Calculated properties

Crystal & Space group & System & lab value & Method & Remark & Result \\
\hline
Mg6WSO12 & No. 148 & - & - & DFT (PBEsol) & - & mass density 4.533 g cm⁻³; mean nearest-neighbor separation 1.861 Å; lattice parameter along the a axis 8.433 Å; cell length c 9.881 Å; mean S-site bond distance (CN = 6) 1.698 Å \\
SnSi2 & C2/m & - & - & vdW-DF & - & D(E) averaged from about 0.4 eV below to about 0.4 eV above E_F 0.122 states/eV per atom \\
CoGeH3 & No. 63 & constrained to the CoSnH3 lattice & - & rev-vdW-DF2 & doubtful & maximum spin magnetic moment on a single atom 0.019 μB \\
Bi3SbTe6 & - & ultrathin sheet, +0.8% in-plane biaxial strain & - & DFT-LDA & - & calculated VBM–CBM gap 0.66 eV \\
Ti2N & No. 166 & - & - & PET-MAD-S 1.6 (machine-learned potential) & - & lowest zone-centre optic mode frequency (negative when imaginary) 232.9 cm-1 \\
A15 Nb3Sb & - & uniaxial [001] strain of +0.8% & - & DFT (PBE) & doubtful & D(E) averaged from about 0.2 eV below to about 0.2 eV above E_F 0.491 states/eV per atom \\
Cd2TiSnO6 & No. 146 & - & - & HSE06 hybrid DFT & - & calculated smallest valence-to-conduction band gap at the same k-point 3.943 eV \\
Al3P2As & P3m1 & +2.25% biaxial strain in the (10-10) plane, other dimensions held & - & DFT (PBEsol) & - & mean nearest-neighbor separation 2.416 Å; smallest first-neighbour distance of phosphorus 2.408 Å; longest P–X distance (X = first-shell neighbor) 2.427 Å \\
HfZrSi2O8 & I-4m2 & +3% biaxial strain in the (001) plane & - & DFT (PBEsol) & - & lattice parameter along the a axis 6.805 Å; cell length c 5.887 Å; mass density 5.529 g cm⁻³; mean nearest-neighbor separation 1.740 Å; smallest first-neighbour distance of zirconium 2.199 Å; longest Zr–X distance (X = first-shell neighbor) 2.236 Å \\
CsCl-type RhAl & - & - & - & r2SCAN meta-GGA & - & cell volume per atom 13.2 A^3/atom \\
In2Ga2SeTe3 & No. 42 & -1.5% biaxial strain parallel to (001) & - & DFT-LDA & - & lattice parameter along the a axis 6.397 Å; cell parameter along the b axis 11.19 Å; cell length c 11.61 Å; mass density 6.642 g cm⁻³; mean nearest-neighbor separation 2.694 Å; smallest first-neighbour distance of gallium 2.430 Å \\
hexagonal-diamond Ge & No. 194 & uniaxial [11-20] strain of -1.5% & unstrained Ge (4-layer polytype, P63/mmc): highest zone-centre phonon = 299 cm⁻¹ (powder, Raman) & DFT (PBEsol) & without LO-TO splitting & highest phonon wavenumber at q = 0 (without LO–TO splitting) 291 cm-1 \\